Task: estimate the PBE+U result for Tl2FeF4 (P4122).
Answer: volume per atom 20.2 Å³/atom

Q: What does PET-OMat-S (machine-learned potential) give for hexagonal Pd2Ge (P-62m)?
A: The volume per atom is 15.4 Å³/atom.

Task: estimate the PET-MAD-S 1.6 (machine-learned potential) result for ordered Ge1.5Si1.5N4 (R3) (+0.8% (0001) biaxial strain).
Answer: volume per atom 10.5 Å³/atom

Q: What does PET-OMAD-S (machine-learned potential) give for hafnium zirconium tin oxide (HfZrSnO6) (P3m1) (external pressure of 5 GPa)?
A: The volume per atom is 10.6 Å³/atom.

In experiments on unstrained MoTe2 (P63/mmc), the volume is 24.96 Å³/atom (diffraction).
Q: What does PBE+D3(BJ) give for monoclinic molybdenum ditelluride (-2.4% (001) biaxial strain)?
A: The volume per atom is 24.0 Å³/atom.

Task: estimate the PET-OMat-S (machine-learned potential) result for ordered Ge1.5Si1.5C (R3m).
Answer: volume per atom 16.2 Å³/atom

Task: estimate the PET-MAD-S 1.6 (machine-learned potential) result for ordered Sc0.25Ga0.25Al0.5N (P3m1).
Answer: volume per atom 11.6 Å³/atom

Experiment gives SiO2 (Fd-3m) at ambient pressure a volume of 15.04 Å³/atom (diffraction).
Q: What does WC give for β-cristobalite silica (Fd-3m) (external pressure of 1.5 GPa)?
A: The volume per atom is 17.2 Å³/atom.

Task: estimate the PET-MAD-S 1.6 (machine-learned potential) result for TiMoGeSi3 (C2) (-1.5% (001) biaxial strain).
Answer: volume per atom 13.6 Å³/atom

Measurements on ZnSO4 (Pnma) at ambient pressure find a volume of 11.48 Å³/atom (diffraction).
Q: What does MACE-MPA-0 (machine-learned potential) give for zinc sulfate (ZnSO4) (F-43m) (external pressure of 1.5 GPa)?
A: The volume per atom is 20.1 Å³/atom.

Q: What does PET-OMat-S+D3(BJ) (machine-learned potential) give for Cd4SSeTe2 (R3m)?
A: The volume per atom is 30.6 Å³/atom.

Q: What does r2SCAN meta-GGA give for InGaAs2 (P3m1)?
A: The volume per atom is 25.6 Å³/atom.